First-principles data

[PBEsol] TaCr2AlC2 in P63/mmc: transverse acoustic velocity vT in polycrystalline form = 3.833 km/s, Debye temperature from elastic constants = 564.3 K
[vdW-DF3-opt2] ThSi2-type YSi2 in I41/amd, +1% biaxial strain in the (110) plane: mean atomic volume = 19.4 A^3/atom; vs experiment: unstrained YSi2 (P6/mmm): volume = 17.53 Å³/atom (diffraction)
[r2SCAN] Mn6ZnGe in P-6m2, No. 187: mean atomic volume = 14.6 A^3/atom
[MACE-MPA-0 (machine-learned potential)] V3Pd2Pt in P4/mmm: K0 = 196 GPa
[r2SCAN] Pd6SbTe2 in I4mm, No. 107: mean atomic volume = 19.2 A^3/atom
[SevenNet-l3i5 (machine-learned potential)] CuAgGaBO4 in I-4, No. 82: E_f = -1.30 eV/atom
[DD-RSH-CAM] Ta2O5 in C2/m, -0.75% biaxial strain in the (010) plane: calculated smallest valence-to-conduction band gap at the same k-point = 6.397 eV; vs experiment: unstrained Ta2O5 (Amm2): band gap = 4.0 eV (powder, diffuse reflectance)
[PBEsol+DMFT] Mn3Pt in P-4m2, No. 115, ε_[100] = -0.8%, uniaxial: largest persistent d-electron local moment in the paramagnet = 2.922 μ_B, largest unscreened (instantaneous) d-shell local moment = 3.268 μ_B